First-principles data

We ran ωB97X-D3(BJ) on the gas-phase reaction Si(CH3)3(NHSi(CH3)3) + HOSiH2OSiH2OH → Si(CH3)3(OSiH2OSiH2OH) + Si(CH3)3(NH2) (second reactant: a molecular model of a pair of neighbouring silanols; surface modeled: silica) and found that its length of the reacting Si–N bond in the first reactant is 1.73 Å, its Si-N Mayer BO (reacting bond, reactant 1) is 1.08, its partial charge on the reacting silicon atom of the first reactant (Hirshfeld) is 0.42 e, its d(H–O) of the reacting bond in the second reactant is 0.97 Å and its Mayer bond order (MBO) of the reactive H–O bond in the second reactant is 0.93. When perovskite SrTiO3 with 4 Ca for Sr in 8 formula units (one quasi-random cell, (001) film at +1% biaxial strain, space group Pm) is calculated with r²SCAN+rVV10 (remark: not checked against measurements; for one orientation of the dopants), the ECoN(Ca) is 8.1, the greatest distance of any Ca atom from its ideal site is 0.51 Å, the mean bond distance around Ti is 1.938 Å, the shortest bond distance involving titanium is 1.817 Å, the ECoN(Ti) is 5.5 and the greatest distance of any Ti atom from its ideal site is 0.20 Å. We ran HSE06-D3(BJ)//r²SCAN+rVV10 on the reaction O-H* + HfCp2Me2 → O-Hf(C5H5)Me2* + CpH (HfCp2Me2 = bis(cyclopentadienyl)dimethylhafnium) on amorphous Al2O3 with 7.2 OH per nm² (1.11 nm² cell) (remark: r2SCAN+rVV10 missed its lab check on barriers; a lower path may exist; includes a surface proton's move; one patch of a glass that a learned potential made; the slab has a lower form) and found that its activation energy from the adsorbed state is 0.84 eV. We ran r2SCAN on an O atom (bonded to 1 Ga and 3 Zn; 3.39 Å from the defect) at interstitial H (charge -1; as H on metal; nearest metals Zn at 1.7 Å, In at 1.9 Å, Zn at 2.7 Å, In at 2.9 Å and Ga at 3.3 Å) in InGaZnO4 in the amorphous state (remark: such values missed their lab check; a learned potential made the glass; usually not the lowest form at this charge; includes a lasting rearrangement of the glass) and found that its C_Q (e²qQ/h) of ¹⁷O is -2.63 MHz and its η_Q is 0.46. When CsCl-type PdSc is calculated with PBEsol, the unit-cell edge length a is 3.267 Å. In the lab, it shows a = 3.283 Å (experimental lattice constant quoted from earlier work). When the removal of one surface atom as Ni(g) on NiSi(010) (Pnma, b < a and b < c) with 14.2 H atoms per nm² adsorbed on the clean surface (in-plane supercell area: 1.13 nm2) is calculated with RPBE//r²SCAN+rVV10 (remark: not checked against measurements; a rebuilt layer, which a real surface needn't reach; an upper bound; the starting surface has a lower form), the minimum removal energy over the sites sampled, any ligands coming from the surface is 5.17 eV. We ran RPBE//rev-vdW-DF2 on CH3CH2CH2CH2* → CH3CH2CH2CH* + H* on W(110) and found that its intrinsic activation energy of the surface step, from the adsorbed reactant is 0.48 eV. We ran r²SCAN+rVV10//rev-vdW-DF2 on CCHCHCCHCHCH2CO* + O* → CCHCHCCHCHCHCO* + OH* on Rh(211) (remark: the same calculation in rev-vdW-DF2 missed its lab check; the slab's lower magnetic state isn't used) and found that its E_act vs. separately adsorbed reactants is 1.51 eV. We ran transition-state theory on rev-vdW-DF2//r²SCAN+rVV10 on the reaction Ru(tmm)(CO)3 → C7H5O3Ru* + H* (by C-H scission; Ru(tmm)(CO)3 = tricarbonyl(trimethylenemethane)ruthenium) at a full inhibitor layer of butanethiol (bound by BuSH → C4H9S* + ½ H2; 5.9 per nm²) on bare Mo(110) (1.54 nm² cell, gas at 10 Pa) (remark: not checked against measurements; from a constrained structure, not a true saddle; the inhibitors move aside, over an unknown barrier; with estimated vibrations) and found that its log k (base 10, k in s⁻¹) for the surface reaction from the adsorbed state at 250 °C is -24.0. When the reaction CH3CH2CH2C* → CH3CH2CHC* + H* on Al-terminated γ-TiAl(110) is calculated with harmonic transition-state theory on RPBE//rev-vdW-DF2, the log₁₀ of the forward rate constant k_f (s⁻¹) at 200 °C is 2.4, the log₁₀ of the forward rate constant k_f (s⁻¹) at 300 °C is 4.2, the log₁₀ of the forward rate constant k_f (s⁻¹) at 400 °C is 5.5 and the log10 of the reverse rate coefficient in s⁻¹ per surface site at 300 °C, for unit coverages of the reacting species is 4.1. When PtLa in Cmcm, no. 63 (monocrystalline with (101) top facet, current flow along [10-1], zero surface specularity) is calculated with r²SCAN + a Boltzmann size-effect model (remark: not checked against measurements; its bulk resistivity comes from a calculation that missed its lab check), the 295 K resistivity of a 5 nm-thick film is 28.6 μΩ·cm, the 295 K resistivity of a 10 nm-thick film is 22.4 μΩ·cm and the 295 K resistivity of a 20 nm-thick film is 19.2 μΩ·cm. We ran RPBE//rev-vdW-DF2 on the reaction SiCl(CH3)2* → Si(CH3)2* + Cl* on Ru(0001) (remark: not checked against measurements) and found that its surface reaction energy ΔE, each adsorbate in its own cell is -0.47 eV. We ran scalar-relativistic r²SCAN on a pair of neutral Xe and Hf atoms in vacuum (lowest-energy electronic state found) and found that its energy of the highest occupied orbital at an internuclear distance of 1.5 Å is -3.52 eV, its energy of the highest occupied orbital at an internuclear distance of 1.6 Å is -3.10 eV, its energy of the highest occupied orbital at an internuclear distance of 1.8 Å is -2.98 eV, its energy of the highest occupied orbital at an internuclear distance of 2 Å is -3.05 eV, its energy of the highest occupied orbital at an internuclear distance of 2.2 Å is -2.97 eV and its energy of the highest occupied orbital at an internuclear distance of 2.4 Å is -2.99 eV. We ran ωB97M-V//ωB97X-D3(BJ) on gaseous TiCl2(NEt2) (name: dichloro(diethylamido)titanium) and found that its energy of the optimised, rearranged cation relative to the vertically ionised molecule is -0.40 eV and its E(anion, optimized) − E(anion, neutral geometry) is -0.49 eV. We ran r²SCAN+rVV10 on charge-compensated Mo-doped polar orthorhombic ZrO2 (Pca2_1) with Mo on 12.5% and vacancies on 6.25% of the cation sites (zero pressure, single Zr26Mo4O64 SQS realization, uniform (no nucleation or domain walls) switching through the tetragonal phase) (remark: not checked against measurements; the tetragonal structure is distorted) and found that its polarisation switching barrier is 95.3 meV per formula unit, its energy of the polarization-reversed state with respect to the starting state, for a fixed dopant arrangement is 56.5 meV per formula unit and its spontaneous polarisation along c, taken as half the switched charge is 41.2 μC cm⁻². We ran HSE06 on Br on the O site in hexagonal lanthanum(III) oxide in P-3m1, no. 164 (1a site coordinated by 6 La and 6 O, average neighbour distance 2.94 Å, with elemental reservoirs) (remark: not checked against measurements) and found that its ΔE_f(q = 0) with the Fermi energy at the VBM is 4.64 eV. When gas-phase MoSCl3 fragmenting into MoCl3 and atomic sulfur is calculated with r²SCAN-D4//ωB97X-D3(BJ) (remark: not checked against measurements), the energy required to break the bond at T = 0 K is 4.33 eV. When an O vacancy near the interface between amorphous HfO2 and monolayer WSe2, HfO2 on top (at a depth of 2.0 Å in amorphous HfO2 from interface 1) is calculated with TASK (remark: one site in one model; shallow levels aren't counted; the defect moves or rebonds away from this site; includes a wider rearrangement of the stack; a lower structure may be missing), the equilibrium defect charge for any Fermi-level position within the band gap of monolayer WSe2 is 2 e. When La_Si in the W(110)/a-SiO2/W(110) stack with 1.8 excess O per nm² (within the amorphous SiO2 layer, d = 9.5 Å from the electrode's outermost plane, interface 1, 4 O neighbours, 8.8×10¹³ cm^-2) is calculated with LAK (remark: one site in one model), the stable charge state for E_F at the electrode Fermi level is -1 e. When aqueous-phase [MoO(OH)3(H2O)] (distorted trigonal bipyramidal, doublet) is calculated with ωB97M-V/SMD//B3LYP-D4 with no outer waters, the HOMO energy is -9.042 eV, the ε_LUMO (orbital may be diffuse) is 0.038 eV, the implicit solvation energy is -112.2 kJ/mol and the dipole moment is 5.90 D. When the reaction W(OH)(g) + e⁻ → W(g) + OH⁺(g) + 2e⁻ is calculated with CCSD(T)//ωB97X-D3(BJ) (remark: not checked against measurements; includes a large, rough spin-orbit shift; a ground state's spin is unsure), the 0 K thermochemical threshold energy is 17.40 eV. We ran r²SCAN-D4//ωB97X-D3(BJ) on gaseous C2F3Cl (name: chlorotrifluoroethylene) (remark: not checked against measurements) and found that its vertical detachment energy of the anion is 3.02 eV. When a Zn atom (with a share of the trapped electrons; neighbours O at 1.99, 2.01 and 2.05 Å; nearest metal Zn at 2.64 Å; 1.55 Å from the defect) at an O vacancy (charge 0; the missing O was bonded to 1 In and 3 Zn; nearest metals Zn at 1.5 Å, Zn at 1.7 Å, Zn at 1.7 Å, Zn at 2.7 Å and In at 3.0 Å) in a-In-Zn-O (cation ratio In:Zn = 1:1) is calculated with r2SCAN (remark: not checked against measurements; a learned potential made the glass; it may ionize in a larger cell; includes a lasting rearrangement of the glass; with the core hole its sign may differ), the initial-state ΔBE(Zn 1s) vs. the Zn mean in the defect-free film is 0.86 eV and the change in the atom's initial-state Zn 1s binding energy on introducing the defect is 0.74 eV. We ran r²SCAN+rVV10 on SiHCl3 adsorbed on Si(100)-(2×1) with one OH and one H per dimer, all OH on the same side of the row (non-dissociative adsorption, θ = 0.85 nm⁻²) (remark: at best metastable, as a reacted form is lower in r2SCAN+rVV10) and found that its distortion energy of the surface on adsorption is 0.02 eV, its deformation energy of the adsorbate is 0.02 eV, its interaction energy of the deformed adsorbate and surface is -0.47 eV, its adsorption energy contribution from nonlocal vdW correlation is -0.26 eV, its change in zero-point vibrational energy on adsorption is 0.01 eV and its highest harmonic ν̃ of the adsorbate is 2311 1/cm.